Calculated properties

GGA-PBE predicts that NaNbO3 [R3m] has a density of 4.263 g/cm^3, a mean NN distance of 2.022 Å, a unit cell dimension a of 5.631 Å, a c of 6.973 Å and an average of the 12 shortest interatomic distances from the Na site of 2.840 Å. When NaNbO3 (lueshite, Pbcm) is measured, the density is 4.575 g/cm³ (X-ray density). PBE+D3(BJ) gives InGaSSe [R3m] (+1.5% uniaxial strain along [11-20]) (remark: without LO-TO splitting) a highest Γ-point phonon frequency of 289 cm^-1. SevenNet-0 (machine-learned potential) gives Ba2PbSn3O9 (barium lead tin oxide) [P4/mmm] a stiffness matrix element C44 of 74.91 GPa, a VRH Poisson's ratio of 0.263, a longitudinal sound velocity v_l (polycrystalline) of 5.713 km/s, a transverse acoustic velocity v_T in polycrystalline form of 3.241 km/s and a Θ_D (elastic) of 440.2 K. PBE+U+D3(BJ)-ATM predicts that ZnSn3O4 (zinc tin oxide) [I4mm] has a directional harmonic mean hole mass ⟨1/m_h*⟩⁻¹ of 1.186 m_0. MS2 gives niccolite (nickel monoarsenide) a computed energy band gap of 0.0 eV. In experiments on it, the band gap is 0 eV (niccolite, metallic, no gap). GGA-PBEsol predicts that KCdSb (potassium cadmium antimonide) [P4/nmm] (biaxial ε_∥ = -3%, (001) plane) has a unit cell dimension a of 4.633 Å, a c of 8.402 Å, a density of 5.033 g/cm^3, a mean NN distance of 3.104 Å, a shortest Sb–X distance (X in the first shell) of 2.927 Å and a distance from antimony to the furthest atom in its first coordination sphere of 2.927 Å. In experiments on unstrained KCdSb (tetragonal, P4/nmm), a = 4.778, c = 8.277 Å (powder XRD). optB88-vdW gives 2H-TaS2 [P63/mmc] (at 3 GPa) a density of states within about 0.2 eV of the Fermi energy of 0.764 states/eV per atom. r²SCAN gives ScGaAl2N4 [Cm] a volume of 12 Å³ per atom. GGA-PBEsol gives HgZn3S3Se [P3m1] (+2% [1-100] uniaxial strain) a mean transverse normal strain of -0.612 %. GGA-PBE gives Sc3InAlN5 [R3m] an average electron effective mass of 0.48 m_0. Stillinger-Weber (force field) gives CdZnSe2 (cadmium zinc selenide) [P6_3mc] (biaxial ε_∥ = -1.5%, (0001) plane) an E_strain of 4.652 meV/atom and an avg. in-plane stress (+ = tension) of -1.997 GPa. GGA-PBE predicts that MgCuP [Pnma] (+3.6% shear strain between [001] and [010]) has an E_strain of 2.913 meV/atom and a shear stress τ of 1.734 GPa. DFT-LDA predicts that CdHgZn3S5 [R3m] (-2.25% biaxial strain in the (11-20) plane) has an average electron effective mass of 0.11 m_0. MACE-MPA-0 (machine-learned potential) gives Ta4FeTe4Se4 [F-43m] (remark: not the ground state) a Voigt–Reuss–Hill shear modulus of 28.12 GPa, an E_Hill of 74.30 GPa, a stiffness matrix element C11 of 103.7 GPa, a stiffness matrix element C12 of 51.92 GPa, a stiffness matrix element C44 of 29.72 GPa and a VRH Poisson's ratio of 0.321. PET-OMAD-S (machine-learned potential) gives intermetallic YHf2Nb [Pmm2] a Voigt–Reuss–Hill shear modulus of 13.18 GPa, an E_Hill of 37.62 GPa, a VRH Poisson's ratio of 0.427, a longitudinal sound velocity v_l (polycrystalline) of 3.207 km/s, a transverse acoustic velocity v_T in polycrystalline form of 1.146 km/s and a Θ_D (elastic) of 137.8 K. SevenNet-l3i5 (machine-learned potential) gives BaPbHf2O6 (barium lead hafnium oxide) [Pmm2] a volume of 15 Å³ per atom.